[PBEsol+U] cubic Mg3O4Zn (Pm-3m), at p = 20 GPa: atomic volume = 8.6 Å^3/atom
[B1WC] SrMgZn2F8 (Cmmm): calculated VBM–CBM gap = 6.71 eV
[r2SCAN] stannite-type Cu2GeHgS4, -2.25% [110] uniaxial strain: strain energy per atom = 2.764 meV atom⁻¹, σ_uniaxial (tensile > 0) = -1.958 GPa
[optB86b-vdW] W6Al2GaC3 (Cm) (remark: doubtful: it includes the strain energy of another functional's geometry): formation energy from the elements = 0.03 eV/atom
[r2SCAN] rhombohedral CaCdO2 (R-3m): m_h* (harmonic average over directions) = 0.817 m_0
[PBEsol] tetragonal Ag3Pd (I4/mmm), at the lattice parameters of Ag3Cu (remark: without LO-TO splitting): highest optical phonon frequency at Γ = 211 cm⁻¹
[rMS-RPBEl] cubic Mg2SrY (Fm-3m): formation energy from the elements = 0.00 eV/atom
[PBEsol] orthorhombic Au4EuLaPd6 (Immm): atomic volume = 18.8 Å^3/atom
[PBEsol] TiP-type AsZr, at p = 2.5 GPa: atomic volume = 19.5 Å^3/atom; vs measured: AsZr (P63/mmc) at ambient pressure: volume 20.16 Å³/atom (diffraction)
[PBEsol] hexagonal Sn2Ti6Zn (P-62m): c33 = 137.3 GPa, c44 = 78.55 GPa, Hill-averaged Poisson ratio = 0.299, speed of sound (longitudinal, polycrystalline) = 5.619 km/s, transverse acoustic velocity v_T in polycrystalline form = 3.007 km/s, Debye temperature derived from elastic moduli = 384.4 K
[TPSS] cubic IrRuSc2 (Fm-3m): formation energy from the elements = -0.81 eV/atom
[r2SCAN] tetragonal Ca6Cd3In2Mg (I4mm): crystal density = 4.047 g/cm^3, avg. NN distance r_NN = 3.308 Å, cell length a = 5.448 Å, c = 23.00 Å, average In-site bond length (8 nearest neighbors) = 3.324 Å
[HSE06] rhombohedral CGeSi3 (R3m): formation energy from the elements = 0.39 eV/atom
[r2SCAN] cubic AgC4InN4 (P-43m), at p = 1.5 GPa: atomic volume = 25.1 Å^3/atom
[SOGGA] ilmenite-type MgO3Ti: formation energy from the elements = -3.00 eV/atom; vs measured: formation enthalpy -1570 kJ/mol, or -3.26 eV/atom (298 K, Kubaschewski's thermochemical tables)
[r2SCAN] triclinic Mo8NbTaW2 (P-1): average nearest-neighbor distance around Ta (CN = 8) = 2.771 Å